Simulation summary

When BaPt$_{2}$GeBi (P2$_{1}$/m, monoclinic) is calculated with DFT (r2SCAN), the lattice parameter along the a axis is 4.812 Å, the unit-cell edge length b is 4.697 Å, the c is 10.40 Å, the density ρ is 11.43 g/cm3, the average nearest-neighbor distance is 2.727 Å and the lattice angle β of the conventional cell is 90.73 degrees. We ran DFT (r2SCAN) on AuAg4 (R-3m) and found that its lattice parameter along the a axis is 2.888 Å, its c is 35.94 Å, its density ρ is 12.06 g/cm3, its average nearest-neighbor distance is 2.888 Å and its closest atom–atom distance is 2.888 Å. We ran DFT (r2SCAN) on Ca$_{2}$Zn$_{7}$Al (P$\bar{4}$m2, tetragonal) and found that its lattice parameter along the a axis is 4.070 Å and its c is 11.22 Å. We ran DFT (r2SCAN) on a Sn$_\text{Zn}$ center in LaAgZn$_{2}$ (Fm$\bar{3}$m, cubic) (1 in every 16 substituted) and found that its lattice parameter along the a axis is 6.953 Å, its average nearest-neighbor distance at the 8-coordinate dopant site is 3.079 Å and its change in average atomic volume is 1.619 %. When La$_{4}$SbTe$_{3}$ (C2/m, monoclinic) is calculated with DFT-PBEsol, the lattice parameter along the a axis is 7.869 Å, the unit-cell edge length b is 4.527 Å, the c is 15.01 Å, the density ρ is 6.690 g/cm3, the average nearest-neighbor distance is 3.192 Å and the mean Sb–neighbor distance (6 nearest neighbors) is 3.182 Å. We ran DFT (r2SCAN) on a Ga$_\text{Sn}$ center (next to 6 Nb and 6 Sn) in TiNbCSn (P$\bar{6}$m2, hexagonal) (1 in every 8 substituted) and found that its lattice parameter along the a axis is 3.161 Å, its c is 13.96 Å, its average nearest-neighbor distance at the 12-coordinate dopant site is 3.048 Å and its change in average atomic volume is -1.270 %. When a Zr$_\text{Ta}$ center in TaCo$_{2}$Al (Fm$\bar{3}$m, cubic) (1 in every 8 substituted) is calculated with DFT (r2SCAN), the lattice parameter along the a axis is 5.937 Å, the average nearest-neighbor distance at the 8-coordinate dopant site is 2.625 Å and the change in average atomic volume is 0.761 %. When TiNbCo$_{5}$Al (P4/mmm, tetragonal) is calculated with DFT (r2SCAN), the lattice parameter along the a axis is 3.816 Å and the c is 6.564 Å. We ran DFT (r2SCAN) on WInO4 (P21/c) and found that its lattice parameter along the a axis is 5.715 Å, its unit-cell edge length b is 4.758 Å, its c is 5.695 Å, its density ρ is 8.318 g/cm3, its average nearest-neighbor distance is 1.971 Å and its lattice angle β of the conventional cell is 110.8 degrees. We ran DFT (r2SCAN) on Ir$_{3}$Co$_{4}$ (I4/mmm, tetragonal) and found that its lattice parameter along the a axis is 2.724 Å, its c is 23.55 Å, its density ρ is 15.43 g/cm3, its average nearest-neighbor distance is 2.493 Å and its closest atom–atom distance is 2.404 Å. When a (010) film of Sc7Rh2Se2 (about 14 Å thick (on the ordered crystal's own axes)) is calculated with DFT-PBEsol, the lattice parameter along the a axis is 3.609 Å, the unit-cell edge length b is 8.507 Å, the average nearest-neighbor distance is 2.621 Å and the vertical distance between the top and bottom atoms is 12.33 Å. We ran DFT-PBEsol on a (110) film of Sc2PtSn (about 9 Å thick (on the ordered crystal's own axes)) and found that its lattice parameter along the a axis is 4.608 Å, its unit-cell edge length b is 7.445 Å, its average nearest-neighbor distance is 2.811 Å and its vertical distance between the top and bottom atoms is 7.244 Å. We ran DFT (r2SCAN) on SnGe2Si4 (Cm) and found that its lattice parameter along the a axis is 6.939 Å, its unit-cell edge length b is 4.006 Å and its c is 23.07 Å. We ran DFT (r2SCAN) on a Ge$_\text{Al}$ center in B8 aluminum arsenide (1 in every 24 substituted) and found that its lattice parameter along the a axis is 3.761 Å, its c is 5.933 Å, its average nearest-neighbor distance at the 6-coordinate dopant site is 2.670 Å and its change in average atomic volume is 0.544 %. We ran DFT (r2SCAN) on a Ti$_\text{Ir}$ center in MoIr$_{3}$ (P6$_{3}$/mmc, hexagonal) (1 in every 18 substituted) and found that its lattice parameter along the a axis is 5.505 Å, its c is 4.396 Å, its average nearest-neighbor distance at the 12-coordinate dopant site is 2.731 Å and its change in average atomic volume is 0.373 %. We ran DFT (r2SCAN) on RuSn$_{2}$ (I4/mcm, tetragonal) and found that its lattice parameter along the a axis is 6.379 Å, its c is 5.771 Å, its density ρ is 9.572 g/cm3, its average nearest-neighbor distance is 2.790 Å and its closest atom–atom distance is 2.790 Å. Experiment gives RuSn2 (I4/mcm) a = 6.389, c = 5.693 Å (diffraction).